Benchmark for C8H8Cu3Na2O16 (P-1)

### Volume
| source | value | notes |
|---|---|---|
| r2SCAN+rVV10 | 11.1 Å³/atom | calculated |
| r2SCAN+U+rVV10 | 11.1 Å³/atom | calculated |
| lab | 11.77 Å³/atom | 293 K, diffraction |